First-principles data

Formula & Symmetry & System & Theory & Atomic volume [Å³ per atom] & experiment \\
\hline
Cu2VS4 & P-42m & +1.6% biaxial strain in the (001) plane & r2SCAN+D3(BJ) & 20.6 & - \\
ZnCuAuHf & F-43m & - & GGA-PBEsol & 15.8 & - \\
ordered Ge$_{3}$Mo$_{0.5}$W$_{0.5}$Co$_{2}$ & I4/mmm & - & HSE & 12.8 & - \\
ordered RbAuSe$_{1.5}$S$_{0.5}$ & Amm2 & - & DFT-LDA & 26.7 & - \\
HgAg$_{2}$Br$_{2}$I$_{2}$ & P1 & (010) in-plane biaxial strain of +1.5% & GFN1-xTB (tight binding) & 35.9 & - \\
CuVTi$_{2}$ & P4$_{2}$/mmc & - & SevenNet-0 (machine-learned potential) & 14.6 & - \\
Ni$_{3}$Ca$_{2}$ & P-3m1 & - & HSE & 22.4 & - \\
Yb$_{2}$O$_{2}$Se (ytterbium oxide selenide) & P-3m1 & - & GAM & 16.9 & volume = 16.41 Å³/atom (diffraction) \\
Sr$_{5}$Sb$_{2}$OTe & P4/mmm & - & DFT-LDA & 30.6 & - \\
Ru$_{2}$HfB$_{2}$ & I4/mmm & - & HSE & 12.0 & - \\
Rh$_{2}$HfLa & P4/mmm & - & GGA-PBEsol & 19.2 & - \\
MoSi$_{2}$C$_{3}$ & P3m1 & - & vdW-DF & 11.7 & - \\
Pt$_{6}$ScY$_{2}$Ca$_{3}$ & C2 & - & r2SCAN+SOC & 21.7 & - \\
NbSi$_{4}$C$_{5}$ & I-4 & - & r²SCAN & 11.1 & - \\
SiN2 & Pa-3 & -1% uniaxial strain along [111] & SevenNet-l3i5 (machine-learned potential) & 7.5 & - \\
CoCaLiH$_{6}$ & F-43m & (110) in-plane biaxial strain of +1% & DFT-LDA & 8.1 & - \\
SnCuYSe$_{2}$S & Cc & (100) in-plane biaxial strain of +1.2% & r2SCAN+rVV10 & 23.7 & - \\
SnCu$_{3}$ & P6$_{3}$/mmc & (0001) in-plane biaxial strain of +2% & GGA-PBEsol & 14.2 & unstrained SnCu3 (Cmcm): volume = 14.29 Å³/atom (293 K, diffraction) \\
MgV$_{2}$O$_{6}$ (magnesium metavanadate) & C2/m & - & HSE & 13.2 & volume = 11.28 Å³/atom (diffraction) \\
SnHg2ZnTe4 & P3m1 & - & r2SCAN+SOC & 35.7 & - \\
Al4N2AsSb & Pmm2 & - & GGA-PBEsol & 16.4 & - \\
Mn2CoZn & P4mm & +0.75% biaxial strain in the (100) plane & PET-OMat-S (machine-learned potential) & 12.0 & - \\
Cd$_{4}$RhSc & F-43m & - & mBEEF & 19.3 & - \\
InRu$_{3}$Ta$_{2}$ & P4/mmm & - & TM & 15.9 & - \\